Simulation summary

1. sulvanite-type NbCu<sub>3</sub>Te<sub>4</sub>: r2SCAN+rVV10 compression modulus 38 GPa
2. CuCrHfSe4 (space group Imma): DFT (r2SCAN) compression modulus 77 GPa
3. CrP<sub>2</sub>O<sub>7</sub> (space group P-1): r2SCAN+U compression modulus 38 GPa
4. half-Heusler BiNiEr: r2SCAN+rVV10 compression modulus 96 GPa
5. ordered Sc<sub>0.125</sub>Ga<sub>0.875</sub>N (space group Cm): DFT (r2SCAN) compression modulus 187 GPa
6. monoclinic gallium(III) sulfide: DFT (r2SCAN) compression modulus 38 GPa [expt.: bulk modulus 47 GPa (powder, high-pressure X-ray diffraction)]
7. LiPd (space group P-6m2): DFT (r2SCAN) compression modulus 88 GPa
8. KCO<sub>2</sub>N<sub>5</sub> (space group P2<sub>1</sub>/c): DFT (r2SCAN) compression modulus 15 GPa
9. Li2BiCo3O8 (space group P4332), no spin: r2SCAN+U compression modulus 142 GPa
10. CdAs2 (space group I4122): r2SCAN+D4 compression modulus 47 GPa
11. Sc<sub>8</sub>N<sub>5</sub> (space group R-3m): DFT (r2SCAN) compression modulus 138 GPa
12. CeLi<sub>2</sub>As<sub>2</sub> (space group P-3m1): DFT (r2SCAN) compression modulus 52 GPa
13. Sc<sub>2</sub>SiCl<sub>2</sub> (space group R-3m): r2SCAN+D4 compression modulus 28 GPa
14. PtTe<sub>5</sub> (space group P2/m): r2SCAN+rVV10 compression modulus 41 GPa
15. 3R-CuLaO<sub>2</sub>: DFT (r2SCAN) compression modulus 108 GPa [expt.: bulk modulus 154 GPa (delafossite, rhombohedral, powder, high-pressure XRD)]
16. UCu<sub>3</sub>K<sub>2</sub>S<sub>5</sub> (space group Cmcm): r2SCAN+rVV10 compression modulus 42 GPa